Simulation summary

HSEsol predicts that Li2TaNbS6 (space group R3) has a calculated width of the largest electronic gap close to E<sub>F</sub> of 1.663 eV and a calculated energy separation between the highest filled and lowest empty states of 1.663 eV. PBEsol gives a Br<sub>2</sub>ITl<sub>3</sub>(11-20) slab (space group P-6m2, hexagonal) (thickness t = 6.8 Å) an E<sub>vac</sub> − E<sub>VBM</sub> of 5.2 eV. PET-OMAD-S+D3(BJ) (machine-learned potential) gives 6H-CdI<sub>2</sub> (space group P3m1, trigonal) a volume per atom of 32 Å^3/atom. As measured, CdI2 (R-3m) has a volume of 35.47 Å³/atom (diffraction). PBEsol gives a neutral missing Te atom in BaCPd<sub>2</sub>Te (space group Pmm2, orthorhombic) (30-site supercell) a mean radial displacement of the defect's first coordination shell (positive outward) of -0.028 Å and a largest atomic shift in the host crystal of 0.314 Å. PBE gives ordered Mg<sub>3</sub>As<sub>0.5</sub>P<sub>1.5</sub> (space group R-3m, rhombohedral) (remark: doubtful: it includes the strain energy of another functional's geometry) an energy of mixing ΔE<sub>mix</sub> (reference states: Mg<sub>3</sub>P<sub>2</sub> and Mg<sub>3</sub>As<sub>2</sub>, both in space group Pn-3m) of 1.019 meV/atom. PBEsol gives a neutral Ni interstitial in PdNiGe2 (space group Pmn21) (32-atom cell) a density of electronic states g(E) within roughly 0.4 eV on either side of the Fermi level of 0.311 states/eV per atom. PBE predicts that LuScSbBi (space group R3m) has a calculated bandgap of 0.0 eV. PBE predicts that a (100)-oriented film of SbSn (~15 Å thick, outermost Sn replaced by Pb) has a density of electronic states g(E) within roughly 0.2 eV on either side of the Fermi level of 0.447 states/eV per atom.